DFT results

Q: What does LDA (VWN) give for AlSe2Tl (space group I4/mcm) (lattice parameters set to TlGaSe2 values)?
A: The theoretical direct band gap is 0.212 eV.

In the lab, unstrained Ru (P63/mmc) shows a volume of 13.57 Å³/atom (diffraction).
Task: estimate the GGA-PBEsol result for hcp ruthenium (space group P6_3/mmc) (biaxial ε∥ = +0.5%, (0001) plane).
Answer: volume per atom 13.4 A^3/atom

Q: What does optB86b-vdW give for Si4TaTi3 (space group Pmmm) (biaxial ε∥ = +4.5%, (001) plane)?
A: The volume per atom is 15.5 A^3/atom.

When ZnIn2S4 (R3m) is measured, the volume is 22.65 Å³/atom (diffraction).
Task: estimate the r²SCAN result for ZIS (space group Aem2).
Answer: volume per atom 24.1 A^3/atom

Q: What does HSE06@PBE give for Ag2NbO6Ta (space group R3)?
A: The theoretical direct band gap is 4.033 eV.

Q: What does MACE-MPA-0 (machine-learned potential) give for H2CdSiO4 (space group Pm) (remark: without LO-TO splitting)?
A: The maximum zone-center phonon frequency (no LO-TO splitting) is 2894 cm⁻¹.

Q: What does HSE06@PBE give for CsGaS2-mC16 (space group C2/c) (+2.4% biaxial strain in the (001) plane)?
A: The theoretical direct band gap is 3.957 eV.

Task: estimate the LDA result for CoRu3 (space group P-6m2) (biaxial ε∥ = +1%, (0001) plane).
Answer: electronic DOS in a window of about ±0.2 eV centered on the Fermi energy 0.964 states/eV per atom, mean carrier speed at the Fermi energy 4.425 10⁵ m/s, DOS spin polarization near EF -7.42 % and maximum local spin moment 1.037 μB